DFT results

C₉H₁₄N₂O₂S (P-1, No. 2)
functional: r2SCAN+rVV10
computed E_g^dir: 2.90 eV

vacancy-ordered double perovskite Cs2TeBr6 (Fm-3m)
functional: HSE06
computed E_g^dir: 2.81 eV
computed band gap with SOC: 2.42 eV
computed minimum vertical band gap in the presence of SOC: 2.69 eV
expt.: optical gap = 2.2 eV (optical)